Within LDA+U, KRbU2O6 (Fm-3m) is found to have a magnetic moment of 0.2 Bohr magnetons per atom.
TiMnAgSe4 (No. 74) was studied in r2SCAN, where its mean atomic volume equals 23 A^3/atom.
Within PBEsol, yttrium oxide (No. 167) is found to have a mean atomic volume of 14 A^3/atom. When Y2O3 (Ia-3) is measured, the volume is 14.90 Å³/atom (295 K, diffraction).
HfRhGe (Pnma) was studied in vdW-DF2 (remark: doubtful: it includes the strain energy of another functional's geometry), where its E_form equals -0.6 eV/atom.
Within AM05, gold(II) sulfate (No. 82) (remark: doubtful: a missing or small moment may come from starting with too little spin, or none) is found to have a calculated bandgap energy of 0.0 eV.
Within r2SCAN, VNb3O8 (No. 47) (-2.4% uniaxial strain along [100], other dimensions held) is found to have an average DOS within approximately ±0.4 eV of the Fermi level of 0.382 states/eV per atom, a near-E_F spin polarization of 43.46 %, a highest spin moment of any atom of 1.923 Bohr magnetons, an E_strained − E_unstrained of 7.697 meV atom⁻¹ and a uniaxial tensile stress (negative in compression) of -8.424 GPa.
Within rVV10, C4H4BI3N2 (No. 2) (remark: doubtful) is found to have a harmonic mean of the directional hole effective masses of 1.402 m₀.
Within LDA, Co3CuAl3 (R3m) (+3% uniaxial strain along [0001]) is found to have an average DOS within approximately ±0.2 eV of the Fermi level of 0.782 states/eV per atom, a near-E_F spin polarization of -36.17 % and a highest spin moment of any atom of 1.566 Bohr magnetons.